formula; symmetry; case; expt.; functional; remark; atomic volume [Å3/atom]
Ir1 P1 Sb1; No. 14; -; -; SevenNet-0 (machine-learned potential); -; 19.2
Ba1 Ge2 Pt1; No. 166; -; -; LDA; -; 22.6
C12H12O4; No. 12; at 4.5 GPa; C12H12O4 (C2/m) at ambient pressure: volume 9.20 Å³/atom (293 K, diffraction); optB88-vdW; -; 7.3
As2 Cd1 Na4; No. 166; -; -; PET-OMAD-S+D3(BJ) (machine-learned potential); -; 26.3
Ag1 Au1 F6; No. 149; -; -; rMS-RPBEl; -; 16.4
Ca4 Se3; No. 166; +0.5% biaxial strain in the (11-20) plane; -; PBEsol; -; 28.2
Hf2 O1; No. 136; -; -; LDA; -; 14.7
Nb1 Pt7; No. 225; -; -; MACE-MPA-0 (machine-learned potential); -; 15.9
Al1 As2 Ga2 P1; No. 44; -1% biaxial strain in the (010) plane; -; GFN1-xTB (tight binding); -; 22.5
Sb6TeSe3; Pm; +1.2% biaxial strain in the (100) plane; -; PBEsol; -; 28.5
I6 In2 La1 Na1; No. 146; -4.5% uniaxial strain along [0001]; -; r2SCAN; -; 44.6
CdSbO2F; P21/m; +1% uniaxial strain along [010]; -; rev-vdW-DF2; -; 15.7
double perovskite Ba2YSbO6; No. 225; -; -; r2SCAN; -; 15.0
C3 Si2; No. 160; at 2 GPa; -; r2SCAN; -; 9.3
Cl6 K1 V1; No. 216; -1% uniaxial strain along [111]; -; PBEsol; -; 27.3
Ge3 Y1; No. 63; at 2 GPa; -; SevenNet-l3i5 (machine-learned potential); -; 20.5
Ge1 O8 Si1 Ti2; No. 82; -; -; r2SCAN; -; 9.2
PdCrO4; Cmmm; spins parallel; -; r2SCAN; doubtful; 10.1
4H hexagonal silver; -; -1% uniaxial strain along [11-20]; unstrained Ag (P63/mmc): volume 18.04 Å³/atom (diffraction); MEAM (force field); -; 16.8
Al1 Ni2 Pt3; No. 65; -; -; HSE06; doubtful; 13.7
orthorhombic CaZrO3; Pnma; +2.4% biaxial strain in the (010) plane; unstrained CaZrO3 (Pnma): volume 12.87 Å³/atom (diffraction); r2SCAN; -; 13.4
ordered Hg0.25Zn0.75S; No. 160; -; -; PBEsol; -; 20.7
Fe3 Ni7 Pd1 Pt1; No. 47; -; -; EAM (force field); -; 11.7
Cd1 Cu2 S4; No. 88; -; -; SevenNet-l3i5 (machine-learned potential); doubtful: it relaxed to a cell whose proportions differ from the given one's by over 8%; 18.9
Ca2Sr2SiGe; P-4m2; -; -; HSE06; -; 34.1
AgBaCoH6; F-43m; -; -; HSE06; -; 11.2
Al2 Cu12 Li1 Mg1; No. 44; -0.8% biaxial strain in the (010) plane; -; PET-OMat-S (machine-learned potential); -; 12.3
cadmium tin phosphide chalcopyrite; -; +2% biaxial strain in the (100) plane; -; r2SCAN; -; 25.9
ordered Sn0.1875Si0.8125; No. 160; -; -; PET-OMat-S (machine-learned potential); -; 23.0
C18H10Cl2As2O4; No. 14; -; -; rVV10; -; 11.3
Cd1 Fe1 La2 O6; No. 148; -; -; PET-OMat-S (machine-learned potential); -; 13.7
HfSn2S4Se2; C2/m; -; -; r2SCAN+D3(BJ); -; 23.9